DFT results

* NdBiSbO$_4$Br (space group I4/mmm): MACE-MPA-0 (machine-learned potential) elastic constant C44 10.86 GPa, Poisson's ratio (Hill average) 0.336
* BaRhO$_6$Br (space group P312): r²SCAN elastic constant C44 36.32 GPa, Poisson's ratio (Hill average) 0.315, longitudinal speed of sound in a polycrystal 5.508 km/s, transverse speed of sound in a polycrystal 2.864 km/s, elastic Debye temperature 390.7 K
* In$_2$Ga$_2$AsSb$_3$ (space group R$\bar{3}$m), with the lattice vectors of In$_2$Ga$_2$PSb$_3$: SevenNet-0 (machine-learned potential) elastic constant C44 24.99 GPa, Poisson's ratio (Hill average) 0.394, longitudinal speed of sound in a polycrystal 3.208 km/s, transverse speed of sound in a polycrystal 1.340 km/s, elastic Debye temperature 155.2 K
* BeAg2GeS4 (space group I-4): PET-OMat-S (machine-learned potential) elastic constant C44 26.57 GPa, Poisson's ratio (Hill average) 0.339, longitudinal speed of sound in a polycrystal 4.673 km/s, transverse speed of sound in a polycrystal 2.306 km/s, elastic Debye temperature 283.2 K
* Ag$_3$TeS$_3$F (space group R3m): GGA-PBEsol elastic constant C44 3.64 GPa, Poisson's ratio (Hill average) 0.435, longitudinal speed of sound in a polycrystal 3.083 km/s, transverse speed of sound in a polycrystal 1.048 km/s, elastic Debye temperature 125.2 K, hole mass (harmonic mean over directions) 0.659 m_e
* CoRhNi$_4$Zn$_2$C$_2$ (space group I4/mmm): PET-OMat-S (machine-learned potential) elastic constant C44 55.09 GPa, Poisson's ratio (Hill average) 0.338, longitudinal speed of sound in a polycrystal 6.005 km/s, transverse speed of sound in a polycrystal 2.971 km/s, elastic Debye temperature 445.9 K
* Hf$_5$ZrSe$_3$ (space group R3): MACE-MPA-0 (machine-learned potential) elastic constant C44 73.99 GPa, Poisson's ratio (Hill average) 0.277, longitudinal speed of sound in a polycrystal 4.428 km/s, transverse speed of sound in a polycrystal 2.459 km/s, elastic Debye temperature 295.8 K
* Ga2Al2As3Sb (space group P3m1): GGA-PBEsol elastic constant C44 29.50 GPa, Poisson's ratio (Hill average) 0.266, Vickers hardness (empirical estimate) 5.439 GPa, longitudinal speed of sound in a polycrystal 4.934 km/s, transverse speed of sound in a polycrystal 2.786 km/s, elastic Debye temperature 319.2 K
* Pb2BO3Br (space group P321): MACE-MPA-0 (machine-learned potential) elastic constant C44 11.36 GPa, Poisson's ratio (Hill average) 0.302, longitudinal speed of sound in a polycrystal 2.827 km/s, transverse speed of sound in a polycrystal 1.505 km/s, elastic Debye temperature 181.1 K
* Na6CuS4 (space group P63mc): PET-OMat-S (machine-learned potential) elastic constant C44 9.92 GPa, Poisson's ratio (Hill average) 0.350, longitudinal speed of sound in a polycrystal 4.481 km/s, transverse speed of sound in a polycrystal 2.153 km/s, elastic Debye temperature 259.5 K
* CoCu3Al3 (space group R3m): EAM (force field) (remark: doubtful: it relaxed to a cell whose proportions differ from the given one's by over 8%) elastic constant C44 24.95 GPa, Poisson's ratio (Hill average) 0.360, longitudinal speed of sound in a polycrystal 4.750 km/s, transverse speed of sound in a polycrystal 2.224 km/s, elastic Debye temperature 310.3 K
* BaCoCu2 (space group R-3m): PET-OMat-S (machine-learned potential) elastic constant C44 5.21 GPa, Poisson's ratio (Hill average) 0.342
* BeNa$_2$GeO$_4$ (space group I$\bar{4}$): SevenNet-0 (machine-learned potential) elastic constant C44 60.09 GPa, Poisson's ratio (Hill average) 0.287, longitudinal speed of sound in a polycrystal 6.199 km/s, transverse speed of sound in a polycrystal 3.387 km/s, elastic Debye temperature 496.6 K
* SrAl2ZrO6 (space group P4/mmm): rigid-ion Morse (force field) elastic constant C44 124.0 GPa, Poisson's ratio (Hill average) 0.316, longitudinal speed of sound in a polycrystal 7.743 km/s, transverse speed of sound in a polycrystal 4.019 km/s, elastic Debye temperature 618.1 K
* Ca$_2$Au$_3$Ga (space group R$\bar{3}$m): SevenNet-l3i5 (machine-learned potential) elastic constant C44 11.10 GPa, Poisson's ratio (Hill average) 0.391, longitudinal speed of sound in a polycrystal 3.007 km/s, transverse speed of sound in a polycrystal 1.274 km/s, elastic Debye temperature 154.6 K
* SrMg$_2$InGe (space group I4mm): PET-OMat-S (machine-learned potential) elastic constant C44 30.62 GPa, Poisson's ratio (Hill average) 0.223, longitudinal speed of sound in a polycrystal 4.219 km/s, transverse speed of sound in a polycrystal 2.519 km/s, elastic Debye temperature 279.8 K
* Mo3GaC2 (space group P63/mmc): PET-OMat-S (machine-learned potential) elastic constant C44 126.9 GPa, Poisson's ratio (Hill average) 0.285, longitudinal speed of sound in a polycrystal 6.280 km/s, transverse speed of sound in a polycrystal 3.446 km/s, elastic Debye temperature 493.5 K
* Cs$_3$Cu$_2$I (space group P4/mmm), with the lattice vectors of Cs$_3$Au$_2$I: GGA-PBEsol elastic constant C44 7.43 GPa
* Sr$_3$Ga (space group P4/mmm): PET-OMat-S (machine-learned potential) elastic constant C44 10.92 GPa, Poisson's ratio (Hill average) 0.247, longitudinal speed of sound in a polycrystal 3.015 km/s, transverse speed of sound in a polycrystal 1.747 km/s, elastic Debye temperature 166.1 K
* IrCo$_4$Pt$_2$ (space group R3m): MACE-MPA-0 (machine-learned potential) elastic constant C44 91.94 GPa, Poisson's ratio (Hill average) 0.298, longitudinal speed of sound in a polycrystal 5.180 km/s, transverse speed of sound in a polycrystal 2.780 km/s, elastic Debye temperature 391.1 K
* titanium monocarbide (space group P$\bar{6}$m2): MACE-MPA-0 (machine-learned potential) (remark: doubtful: the cell is unstable against strain in DFT) elastic constant C44 5.85 GPa, Poisson's ratio (Hill average) 0.429 [experiment: TiC (Fm-3m): Poisson's ratio 0.17 (sound velocity)]
* TaRu$_3$ (space group Pm$\bar{3}$m), with the lattice vectors of VRu$_3$: PBEsol+SOC elastic constant C44 248.4 GPa, Poisson's ratio (Hill average) 0.308, longitudinal speed of sound in a polycrystal 6.652 km/s, transverse speed of sound in a polycrystal 3.501 km/s, elastic Debye temperature 492.3 K
* RbNa$_5$As$_2$ (space group P3m1): GGA-PBEsol elastic constant C44 8.51 GPa, Poisson's ratio (Hill average) 0.255, longitudinal speed of sound in a polycrystal 3.400 km/s, transverse speed of sound in a polycrystal 1.950 km/s, elastic Debye temperature 212.0 K
* PtN$_2$O$_2$ (space group R$\bar{3}$m): MACE-MPA-0+D3(BJ) (machine-learned potential) (remark: doubtful: it relaxed to a cell whose proportions differ from the given one's by over 8%) elastic constant C44 8.39 GPa, Poisson's ratio (Hill average) 0.267